Compound, Symmetry, System, Theory, Remark, Result, experiment
AuInS2, P42/m, "+1% biaxial strain in the (001) plane, other dimensions held", DFT-r2SCAN, doubtful: it relaxed to a cell whose proportions differ from the given one's by over 8%, "hole mass (harmonic mean over directions) 2.053 m_e; energy relative to the unstrained cell 0.146 meV/atom; mean in-plane stress, positive in tension 0.136 GPa", -
GeN8Si5, #82, -, G0W0+BSE, -, refractive index at 589 nm with excitons 2.207, -
MoN3Ti2, #71, at a pressure of 6 GPa, DFT-PBEsol, -, calculated band gap 0.00 eV, -
K2NiF4-type calcium orthosilicate, #139, at a pressure of 4 GPa, PET-OMat-S+D3(BJ) (machine-learned potential), -, volume 10.4 Å³/atom, Ca2SiO4 (P21/c) at ambient pressure: volume 12.36 Å³/atom (diffraction)
GaLaZn, #186, -, DFT-PBEsol, -, density of states within about 0.2 eV of the Fermi level 0.180 states/eV per atom, -
Al4S4BrClI2, P1, -, HSE06+D3, -, volume 29.7 Å³/atom, -
GaLu4Zn3, #123, lattice fixed to that of Mg3Lu4Ga, WC, -, density of states within about 0.2 eV of the Fermi level 0.706 states/eV per atom, -
α-strontium metasilicate, #15, uniaxially strained by -1.2% along [010], DFT-PBEsol, doubtful, hole mass (harmonic mean over directions) 3.667 m_e, -
lanthanum zirconium oxide, #227, -1% biaxial strain parallel to (001), HISS, doubtful, hole mass (harmonic mean over directions) 0.820 m_e, -
Sn3Y2, #63, -, PET-OMat-S (machine-learned potential), -, formation energy -0.51 eV/atom, -
Cr3Hf2Si, #194, -, DFT-PBEsol, -, formation energy -0.37 eV/atom, -
pyrochlore yttrium zirconate, -, uniaxially strained by +2.4% along [001], SevenNet-l3i5 (machine-learned potential), -, volume 13.7 Å³/atom, -
Ga2STe2, #44, +1.5% biaxial strain parallel to (100), DFT-PBEsol, -, mean electron effective mass 0.31 m_e, -
Pd5PbP, P4/mmm, -, DFT-r2SCAN, -, density 11.29 g/cm³; mean distance to the nearest neighbour 2.537 Å; lattice constant a 3.976 Å; lattice constant c 7.162 Å; mean distance from the Pb site to its 12 nearest neighbours 2.909 Å, -
HfS4Se2Sn3Te2, #8, -0.8% biaxial strain parallel to (001), r²SCAN+D3(BJ), -, volume 26.0 Å³/atom, -
NSiTi2, #166, lattice fixed to that of Ti2GeN, PBEsol+DMFT, -, largest lasting moment of a d shell in the paramagnet 0.141 μB; largest instantaneous moment of a d shell 1.558 μB; mass enhancement of the quasiparticles 1.198, -
N2PbTi4Zn, #187, +1.6% biaxial strain parallel to (0001), CHGNet 0.3.0 (machine-learned potential), -, volume 14.6 Å³/atom, -
CoPt4, #139, -1.6% biaxial strain parallel to (001), PBEsol+DMFT, -, calculated band gap 0.00 eV, -
Pb4HgSeTe4, I4/mmm, -, GFN1-xTB (tight binding), -, bulk modulus 89 GPa, -
AgHf, #129, -, vdW-DF2, -, volume 21.1 Å³/atom, -
Al2SeTe, #186, -, SOGGA11-X, -, calculated smallest direct gap 3.932 eV, -
KFeO3, Pm-3m, spins parallel, DFT (LDA), -, volume 10.2 Å³/atom, -
AgAu2CuIn4Te8, #38, +1% biaxial strain parallel to (001), DFT-HSE06, -, calculated band gap 0.33 eV, -
MgSr, #221, -, BLYP, -, elastic constant C44 15.72 GPa; longitudinal speed of sound in a polycrystal 3.839 km/s; transverse speed of sound in a polycrystal 2.267 km/s; elastic Debye temperature 222.5 K, -
Cd3S3TeZn, #156, at a pressure of 1 GPa, r²SCAN0, -, calculated band gap 1.56 eV, -
Sb4Te3, #166, -0.75% biaxial strain parallel to (0001), r²SCAN+D3(BJ), -, "energy relative to the unstrained cell 0.872 meV/atom; mean in-plane stress, positive in tension -0.586 GPa", -
tetragonal bismuth(III) oxybromide, -, -, G0W0+BSE, -, median energy of the optical transitions 5.481 eV, -
Ba3CaRu2O9, P-3m1, -, SCAN, doubtful: it includes the strain energy of another functional's geometry, formation energy -2.37 eV/atom, -
CuMnO2, #2, uniaxially strained by +2% along [100], mBJ, -, net magnetic moment 0.00 μB/atom, -
cubic barium zirconium oxide, -, -2% biaxial strain parallel to (110), DFT-r2SCAN, -, volume 14.5 Å³/atom, unstrained BaZrO3 (Pm-3m): volume 14.73 Å³/atom (diffraction)
F6NbZn, #225, -, optB86b-vdW, -, volume 16.1 Å³/atom, -
MnN4PZn2, #38, -, MACE-MPA-0 (machine-learned potential), -, shear modulus (Hill average) 68.77 GPa; Young's modulus (Hill average) 181.5 GPa; Poisson's ratio (Hill average) 0.320; longitudinal speed of sound in a polycrystal 7.142 km/s; transverse speed of sound in a polycrystal 3.676 km/s; elastic Debye temperature 549.1 K, -